Simulation summary

crystal, symmetry, case, method, remark, volume [Å³ per atom], measured
monoclinic Ti₅Co₂, "C2/c, monoclinic", under 10 GPa pressure, PBEsol, -, 14, -
hexagonal Sc₃Ir₂Mg₃, "P6̄2m, hexagonal", -, PBEsol, -, 19, -
V3PdCu, I4mm, -3% biaxial strain in the (001) plane, r2SCAN, -, 13, -
monoclinic NaO₂Cl, "C2/c, monoclinic", -, PBEsol, -, 15, -
tetragonal Co₂Pt₄AuCu, "P4mm, tetragonal", biaxially strained by -1.5% in the (110) plane, r2SCAN, -, 14, -
GeI3, R-3, at 4 GPa, MACE-MPA-0+D3(BJ) (machine-learned potential), -, 33, -
trigonal Ga₄NAsSb₂, "P3m1, trigonal", -, PET-OMat-S (machine-learned potential), -, 24, -
FeRuAg2O8, I-4, -, PBEsol, -, 12, -
cubic Pb₂TiSnO₆, "Fm3̄m, cubic", -, PBEsol, -, 13, -
rhombohedral perovskite KNbO₃, -, -, MACE-MPA-0 (machine-learned potential), -, 14, KNbO3 (P4mm): volume 12.98 Å³/atom (diffraction)
monoclinic C₆H₈N₂, "P2₁/c, monoclinic", under 1.5 GPa pressure, PET-MAD-S 1.6+D3(BJ) (machine-learned potential), -, 8, "C6H8N2 (P21/c) at ambient pressure: volume 9.28 Å³/atom (183 K, diffraction)"
BaAl2NbO6, I-42m, at 4 GPa, CHGNet 0.3.0 (machine-learned potential), -, 11, -
tetragonal Pt₆CoSi₇, "P4/mmm, tetragonal", -, BEEF-vdW, -, 14, -
CdCoF5, Immm, no spin, PBEsol, -, 13, -
orthorhombic YCoGe₂, "Cmcm, orthorhombic", -, r2SCAN, -, 18, -
orthorhombic KNp₂Se₆, "Immm, orthorhombic", -, r2SCAN, -, 29, "volume 26.72 Å³/atom (296 K, diffraction)"
monoclinic KFeSe₂, "C2/c, monoclinic", biaxially strained by +1.5% in the (001) plane, r2SCAN, -, 29, -
CrCu3, I4/mmm, -, SevenNet-l3i5 (machine-learned potential), not the ground state, 12, -
trigonal MgTlO₆Br, "P312, trigonal", -, SevenNet-0 (machine-learned potential), -, 12, -
rhombohedral CaRhBr₆, "R3̄, rhombohedral", -, r2SCAN, -, 28, -
tetragonal Tl₂NaSbO₄, "I4̄, tetragonal", -, B1WC, -, 20, -
monoclinic CsRbAgBi, "P2₁/m, monoclinic", -, optB88-vdW, -, 41, -
TiGeSe, P4/nmm, -, r2SCAN, -, 17, -
tetragonal FeRhAl₂, "P4/mmm, tetragonal", -, SCAN+rVV10, doubtful, 13, -